First-principles data

At the r2SCAN+SOC level, the (1 1 0) face of Nb3Ru4Al (space group P4/mmm) (10.8 Å thick film) shows a density of states within about 0.2 eV of the Fermi energy of 0.633 states/eV per atom.
According to PBEsol, Fe2Co7Al3 (space group Immm) has a ΔHf of -0.30 eV atom⁻¹.
At the MACE-MPA-0 (machine-learned potential) level, the (1 1 0) face of CaNi2In2 (space group C2/m) (11.1 Å thick film) shows a γ_surf of 0.86 J/m2.
According to EV93, Y3Ru2In (space group P4/mmm) has a density of states within about 0.2 eV of the Fermi energy of 0.528 states/eV per atom.
At the HSE06 level, a substitutional Ga impurity at the Sn site in ZrSnSe4 (space group I-4) (on 1 of 5 sublattice sites) shows a computed maximum gap around the Fermi energy of 1.755 eV and a computed E_gap (HOMO-LUMO) of 0.000 eV.
According to PBEsol, VIrCuGa (space group F-43m) has a density of states within about 0.2 eV of the Fermi energy of 0.421 states/eV per atom and a mean magnitude of the group velocity on the Fermi surface of 1.659 10⁵ m/s.
At the r2SCAN+rVV10 level, a neutral missing Fe atom in L21 TiFe2Ga (32-atom supercell) (remark: doubtful) shows a density of states within about 0.4 eV of the Fermi energy of 0.850 states/eV per atom, a spin polarization near EF of -40.53 %, a net spin magnetization integrated over the cell of 27.21 Bohr magnetons and a maximum site-projected spin moment of 2.656 Bohr magnetons.
According to HSE12s, a substitutional Cd impurity at the Hg site in RhHg2 (space group P4/mmm) (on 1 of 16 sublattice sites) has a density of states within about 0.4 eV of the Fermi energy of 0.280 states/eV per atom.
At the SevenNet-l3i5 (machine-learned potential) level, KGeF2Cl (space group P21/m) shows a bulk modulus of 10 GPa.
Experimentally, CdSe (P63mc) has an electron affinity of 4.95 eV (approximate value). At the HISS level, the (1 0 0) face of CdSe (space group P42/mnm) (11.1 Å thick film) shows a conduction band minimum below the vacuum level of 4.19 eV.
According to PET-OMAD-S (machine-learned potential), Ag substituting for Cu in RuCu2Al6 (space group P-3m1) (1 in 8) has an energy of substitution of 0.31 eV.
According to r2SCAN-L, MnFe2Si (space group Fm-3m) has a density of states within about 0.4 eV of the Fermi energy of 0.767 states/eV per atom, a spin polarization near EF of 86.82 % and a maximum site-projected spin moment of 2.468 Bohr magnetons.
At the r2SCAN level, the (1 1 0) face of La4GeP2 (space group Cmcm) (8.1 Å thick film) shows a γ_surf of 1.04 J/m2.
At the HSE06 level, a substitutional Sb impurity at the P site (site 3 of 3) in ordered GaP0.875As0.125 (space group Fmm2) (on 1 of 14 sublattice sites) shows a computed maximum gap around the Fermi energy of 1.787 eV and a computed E_gap (HOMO-LUMO) of 1.787 eV.
According to optB86b-vdW, the (1 0 0) face of YbNi2Si2 (space group I4/mmm) (7.8 Å thick film) (remark: doubtful: it includes the strain energy of another functional's geometry) has a γ_surf of 1.68 J/m2.
At the r2SCAN+D4 level, the (110) surface of rutile MgF2 (space group P42/mnm) (16.4 Å film) shows a conduction band minimum below the vacuum level of 2.33 eV.
According to GAM, Fe2P2O7 (space group P21/c) has a computed Eg of 0.16 eV.
Measurements on Mg2Si (Fm-3m) find a smallest direct gap of 2.17 eV (roughly, at 77 K, by reflectivity). At the HSE06@PBE level, antifluorite Mg2Si shows a computed minimum direct band gap of 2.563 eV.
According to r2SCAN+rVV10, the (0001) face of Ta4Mo (space group R-3m) (14.1 Å thick film) has a computed Eg of 0.00 eV.
At the HSE06 level, the (1 1 0) face of Rh5Cu (space group P4/mmm) (7.6 Å thick film) shows a density of states within about 0.2 eV of the Fermi energy of 1.070 states/eV per atom.
At the TASK level, a substitutional Au impurity at the Cu site (site 3 of 4) in Pt3Cu4Al (space group R3m) (25% Au doping) shows a density of states within about 0.4 eV of the Fermi energy of 0.534 states/eV per atom.
According to HSE06, a substitutional Ga impurity at the Sn site (8-fold site) in Hf5Sn4 (space group P63/mcm) (on 1 of 16 sublattice sites) (remark: doubtful: it includes the strain energy of another functional's geometry) has an energy of substitution of -0.77 eV.
Experimentally, undoped BaSi2 (Pnma) has a band gap of 1.3 eV. According to HSE06, a substitutional Fe impurity at the Si site (site 1 of 3) in orthorhombic BaSi2 (space group Pnma) (on 1 of 32 sublattice sites) has a computed maximum gap around the Fermi energy of 0.650 eV, a computed E_gap (HOMO-LUMO) of 0.650 eV, a net spin magnetization integrated over the cell of 4 Bohr magnetons and a maximum site-projected spin moment of 3.320 Bohr magnetons.
At the r2SCAN level, Ni3RhAg2Cu6 (space group I4mm) shows a net magnetic moment μ of 0.16 μB per atom.